Simulation summary

cubic zinc monosulfide; r2SCAN+D3; ε_inf: 5.43 [measured: electronic permittivity 5.13 (cubic)]
orthorhombic CaGa₂O₄ (monocalcium gallate) (No. 33); DFT (PBEsol); ε_inf: 3.59
trigonal Nb₂Mn₄O₉ (No. 165); revPBE+D3 (remark: D3 may have made this false); ε_inf: 7.35
orthorhombic samarium monoaluminate, at the r2SCAN+D4 geometry; DFT (r2SCAN); ε_inf: 4.09
orthorhombic perovskite terbium orthoferrite; revPBE+D3; ε_inf: 11.0 [measured: electronic permittivity 4.81 (orthorhombic perovskite, single crystal, along c, 300 K, infrared reflectivity fit)]
inverse spinel cupric ferrite (No. 74); PBE+U; ε_inf: 9.76
calcite (calcium carbonate), structure relaxed with r2SCAN+rVV10; DFT (r2SCAN); ε_inf: 2.64 [measured: electronic permittivity 2.683 (calcite, in the basal plane, extrapolated from visible refractive index, refractive index dispersion)]
tetragonal ZnLa₂BaO₅ (No. 140); revPBE+D3; ε_inf: 4.80